First-principles data

orthorhombic WTaB [Ima2] / r²SCAN / average volume per atom 12.9 Å³/atom
Chevrel-phase Mo3Te4 / PBEsol / average volume per atom 24.7 Å³/atom [experiment: volume 24.94 Å³/atom (293 K, diffraction)]
tetragonal Hf2Ba3O7 [I4/mmm] / r²SCAN / average volume per atom 15.8 Å³/atom
CaPb7Ti8O24 [P4mm] / B3LYP / average volume per atom 14.2 Å³/atom
rhombohedral InBiSe3 [R3m] / rev-vdW-DF2 / average volume per atom 27.3 Å³/atom
trigonal Rh2La4Br3 [P-3m1] / optB86b-vdW / average volume per atom 29.9 Å³/atom
tetragonal AlBe2Ru2 [P4/mbm] / r²SCAN / average volume per atom 10.9 Å³/atom
tetragonal Zn15ScGe16P32 [I-4] / r²SCAN / average volume per atom 20.1 Å³/atom